1. K3CO3F (space group R-3c), -1% biaxial strain in the (10-10) plane: GGA-PBE atomic volume 16.8 Å^3/atom; vs measured: unstrained K3CO3F (R-3c): volume = 16.27 Å³/atom (diffraction)
2. molybdenum ditelluride (MoTe<sub>2</sub>), freestanding sheet, uniaxial strain of +1.5% parallel to the shortest primitive vector: MACE-MPA-0 (machine-learned potential) elastic strain energy 1.298 meV atom⁻¹, in-plane uniaxial stress (+ tensile, − compressive) 0.732 N/m
3. KScNb2O6 (space group P4/mmm): MS2 electronic density of states near the Fermi level (within about 0.2 eV) 0.491 states/eV per atom
4. ordered Hf<sub>0.5</sub>Zr<sub>0.5</sub>GeSe<sub>4</sub> (space group C222, No. 21): GGA-PBEsol (remark: doubtful: the gap is so narrow that the bands may be crossed or inverted) calculated band gap 0.13 eV
5. HgZrCO (space group P3m1, No. 156): MACE-MPA-0 (machine-learned potential) minimum optical phonon frequency ω<sub>min</sub> at the Γ point (imaginary modes negative) 12.50 cm^-1
6. phosphorus triiodide (PI<sub>3</sub>) (space group R-3, No. 148), P = 2 GPa: GLLB-SC calculated lowest direct band-gap energy E<sub>dir</sub> 3.049 eV
7. ordered Cd<sub>0.8</sub>Hg<sub>0.2</sub>Se (space group I-4m2, No. 119), ε<sub>biax</sub> = +2% in the (100) plane: LDA elastic strain energy 5.558 meV atom⁻¹, average in-plane normal stress (+ tensile, − compressive) 1.593 GPa
8. Tb5Fe2Zn2In2 (space group Pbam): GGA-PBE a-axis length 7.641 angstrom, length of lattice vector b 17.79 angstrom, c lattice constant 3.658 angstrom
9. VTaC<sub>2</sub> (space group P4/mmm, No. 123): SevenNet-l3i5 (machine-learned potential) (remark: without LO-TO splitting) top zone-centre optical mode 674 cm^-1
10. RbCeOSe (space group Pmm2, No. 25), ε<sub>biax</sub> = +2.4% in the (001) plane: GGA-PBEsol calculated band gap 0.00 eV
11. ordered Sn<sub>0.5</sub>Si<sub>0.5</sub>O<sub>2</sub> (space group C222<sub>1</sub>, No. 20), under uniaxial strain of +1.6% in the [100] direction: GGA-PBE (remark: without LO-TO splitting) top zone-centre optical mode 1023 cm^-1
12. LuGaO<sub>3</sub> (space group P3m1, No. 156): RPBE+D3 atomic volume 13.0 Å^3/atom
13. NbWS<sub>4</sub>, freestanding sheet: r²SCAN (remark: doubtful: it includes the strain energy of another functional's geometry) ΔE<sub>f</sub> -1.06 eV atom⁻¹
14. Sn7Si (space group Cm): MACE-MPA-0 (machine-learned potential) ΔE<sub>f</sub> 0.05 eV atom⁻¹
15. BaTeF<sub>6</sub> (space group Fdd2, No. 43), under uniaxial strain of -1% in the [010] direction: r²SCAN conduction-band effective mass 3.56 m_e
16. magnesium germanium nitride (MgGeN<sub>2</sub>) (space group P3m1, No. 156), ε<sub>biax</sub> = +2% in the (0001) plane: RPBE elastic strain energy 7.924 meV atom⁻¹, average in-plane normal stress (+ tensile, − compressive) 4.842 GPa
17. tetragonal BaTiO3 (space group P4mm), on the lattice of PbTiO3: HSE06 calculated band gap 3.39 eV; vs measured: unstrained BaTiO3 (perovskite, P4mm): band gap = 3.3 eV (approximate)
18. Co2NiIn (space group I4/mmm), -1.2% biaxial strain in the (001) plane: GGA-PBE out-of-plane strain normal to (001) 1.647 %
19. WMo (space group Cmmm), -1.6% uniaxial strain along [001]: GGA-PBEsol electronic density of states near the Fermi level (within about 0.2 eV) 0.542 states/eV per atom, avg. Fermi velocity v<sub>F</sub> 7.595 10⁵ m/s
20. LiNbO3-type zinc metagermanate (space group R3c, No. 161), ε<sub>biax</sub> = -2% in the (0001) plane: PET-MAD-S 1.6 (machine-learned potential) atomic volume 9.3 Å^3/atom
21. Si<sub>2</sub>CGe (space group R3m, No. 160): GGA-PBEsol electronic density of states near the Fermi level (within about 0.2 eV) 0.215 states/eV per atom
22. CdSn5S6 (space group Pm), +1.5% biaxial strain in the (010) plane: r²SCAN+rVV10 calculated band gap 0.70 eV
23. YAgO<sub>2</sub> (space group P6<sub>3</sub>/mmc, No. 194): HSE03 calculated band gap 3.56 eV
24. WSiO<sub>4</sub> (space group P-42<sub>1</sub>m, No. 113): CHGNet 0.3.0 (machine-learned potential) bulk elastic modulus 224 GPa